DFT results

At the DFT (PBEsol) level, Cu3Au-type PtCu$_3$ shows an a-axis length of 3.666 Å. Measurements on it find a = 3.717 Å (cubic). According to DFT (PBEsol), the (100) surface of Pd5Ni7 [C2/m] (17.5 Å film) has a surface formation energy of 1.97 J/m². According to SevenNet-0 (machine-learned potential), a neutral Ni vacancy ($\mathrm{V_{Ni}}$) in NbNiCuAl [F$\bar{4}$3m] (32-atom cell, μ$_i$ = μ$_i$(pure element)) has a defect formation energy of 1.41 eV. At the HSEsol level, MgSc$_2$B$_6$(10$\bar{1}$0) [P6/mmm] (18.6 Å thick layer) shows a density of states N(E) averaged over approximately E$_F$ ± 0.2 eV of 0.158 states/eV per atom. At the HSE06 hybrid DFT level, Se on the S site ($\mathrm{Se_{S}}$) (next to 2 Te and 1 Zr) in a sheet of ZrTeS$_4$ (1 out of 48) (remark: doubtful: the cells may differ in a second way, such as a distortion that only some of them made, so their differences needn't come from the stated change) shows a calculated max. energy gap near E$_F$ of 1.934 eV and a calculated occupied-unoccupied gap of 1.934 eV. At the DFT (PBEsol) level, ordered Hf$_{0.125}$Ti$_{0.875}$S [P$\bar{6}$m2] shows a density of states N(E) averaged over approximately E$_F$ ± 0.4 eV of 0.296 states/eV per atom and an alloy formation enthalpy from the P$\bar{6}$m2 parent compounds TiS and HfS of 6.972 meV atom⁻¹. According to DFT (PBEsol), RbSmC$_2$O$_6$(0 0 1) [C2/c] (10.0 Å thick layer) has a net spin moment of 0.50 μ_B/atom. According to HSE06 hybrid DFT, Ba3Y4O9 [R3] has a calculated max. energy gap near E$_F$ of 4.943 eV and a calculated occupied-unoccupied gap of 4.943 eV. Measurements on it find a band gap of 5.59 eV (powder, diffuse reflectance).